First-principles data

ordered In0.75Al0.25Sb (#25), +0.75% biaxial strain parallel to (100)
functional: revTPSS
computed direct gap Eg,dir: 0.255 eV

PdAu3In (P3m1)
functional: PET-OMat-S (machine-learned potential)
lowest q = 0 optical phonon frequency ν_opt (minus sign if imaginary): 32.62 cm-1

AlB2-type WB2
functional: DFT-PBEsol
DOS within ~0.2 eV of EF: 0.456 states/eV per atom
mean magnitude of the group velocity on the Fermi surface: 7.540 10⁵ m/s

alpha-PbO (#129)
functional: PET-OMat-S+D3(BJ) (machine-learned potential)
remark: without LO-TO splitting
maximum zone-center phonon frequency (no LO-TO splitting): 399 cm-1

Fe3CoB4 (#44), uniaxial strain ε = +0.5% along [100]
functional: DFT-PBE
net spin moment: 0.54 Bohr magnetons per atom

In2Ga3TlSb6 (#25)
functional: PET-OMat-S (machine-learned potential)
K0: 38 GPa

InGaAl8As10 (#8)
functional: DFT-PBE
average electron effective mass: 0.09 m_e

TiSi3C4 (#156)
functional: DFT-PBEsol
lattice parameter along the a axis: 3.127 Å
unit-cell parameter c: 20.76 Å
density: 3.403 g/cm³
mean nearest-neighbour (NN) spacing: 1.912 Å

m-ZrO2
functional: HSE06@PBE
computed bandgap energy: 5.58 eV
measured: band gap = 5.5 eV

PtCo3GeSi3 (#6)
functional: DFT-PBE
ΔEf: -0.49 eV/atom

rutile VO2 (P42/mnm)
functional: DFT (LDA)
net spin moment: 0.28 Bohr magnetons per atom

SnGePb3 (#8)
functional: DFT (LDA)
remark: doubtful: it includes the strain energy of another functional's geometry
ΔEf: 0.24 eV/atom

KMo2AgC2 (P-6m2)
functional: revTPSS
remark: doubtful: it includes the strain energy of another functional's geometry
ΔEf: 0.53 eV/atom

ordered InP0.75As0.25 (#160)
functional: DFT-PBEsol
ΔEf: -0.20 eV/atom

InGaPAs (#25), -1.5% biaxial strain parallel to (001)
functional: DFT (LDA)
lowest q = 0 optical phonon frequency ν_opt (minus sign if imaginary): 62.98 cm-1

BaCaHf2O6 (Pmm2)
functional: MACE-MPA-0 (machine-learned potential)
atomic volume: 14.4 Å³ per atom

SnGeSi2O8 (#35)
functional: DFT-PBE
hole effective mass (harmonic mean over directions): 1.448 m_e

TiO2 (#180)
functional: SevenNet-l3i5+D3(BJ) (machine-learned potential)
atomic volume: 19.9 Å³ per atom
measured: TiO2 (P42/mnm): volume = 10.40 Å³/atom (diffraction)

GeTiO4 (Cmmm), on the lattice of GeSiO4
functional: DFT-PBE
hole effective mass (harmonic mean over directions): 1.483 m_e

Cs2AgInCl6 double perovskite
functional: HSE06@PBE
computed bandgap energy: 2.26 eV

alpha-MnS
functional: revPBE
remark: not the ground state
DOS within ~0.2 eV of EF: 0.419 states/eV per atom
mean magnitude of the group velocity on the Fermi surface: 4.665 10⁵ m/s
near-EF spin polarization: 19.28 %
maximum local spin moment: 4.254 Bohr magnetons
measured: ordered moment = 5 μB (α, for Mn, 4.2 K)

ZrOTe (I-4m2)
functional: DFT-PBEsol
atomic volume: 21.5 Å³ per atom

K4BiPCl12 (R-3m)
functional: MACE-MPA-0 (machine-learned potential)
ΔEf: -1.42 eV/atom

Ba3SnTa2O9 (#164)
functional: DFT (LDA)
hole effective mass (harmonic mean over directions): 0.511 m_e